Computed values

MgTiGa₂ (P4/mmm, #123)
functional: DFT (r2SCAN)
volume: 16.3 Å³/atom

ZrNb₂ (I4/mmm, #139)
functional: DFT (r2SCAN)
volume: 19.7 Å³/atom

Bi₃SbTe₆ (P2₁/m, #11)
functional: HSE06+D3
volume: 32.7 Å³/atom

lanthanum oxybromide (LaOBr) (P4/nmm, #129)
functional: hybrid DFT (HSE06)
volume: 23.6 Å³/atom
experiment: volume = 21.07 Å³/atom (diffraction)

BaSn₃O₄ (P3̄, #147)
functional: DFT (r2SCAN)
volume: 28.4 Å³/atom

Ti₅Rh₆Ge (P2/m, #10)
functional: DFT (r2SCAN)
volume: 14.5 Å³/atom

Ta₂W (I4/mmm, #139)
functional: DFT (r2SCAN)
volume: 17.2 Å³/atom

LaBi₃Ni₄O₁₂ (P1, #1)
functional: r²SCAN+U
volume: 11.8 Å³/atom

V3SiN (Cmcm)
functional: DFT (r2SCAN)
volume: 11.2 Å³/atom

CaInCrS₄ (Imma, #74)
functional: DFT (r2SCAN)
volume: 22.8 Å³/atom

RbBa₈Ag₇Te₈F₈ (I4̄m2, #119), without spin polarization
functional: r²SCAN+rVV10
volume: 25.6 Å³/atom

PrCuGe (P6̄m2, #187)
functional: DFT (r2SCAN)
volume: 21.4 Å³/atom

wurtz-kesterite Ag₂ZnSiS₄
functional: DFT (r2SCAN)
volume: 20.8 Å³/atom

Co4Zn2GaGe (R-3m)
functional: DFT (r2SCAN)
volume: 11.5 Å³/atom

ScSbTe₃ (P2₁/m, #11)
functional: r²SCAN+rVV10
volume: 32.4 Å³/atom

La₄As₃ (I4̄3d, #220)
functional: r²SCAN+rVV10
volume: 27.6 Å³/atom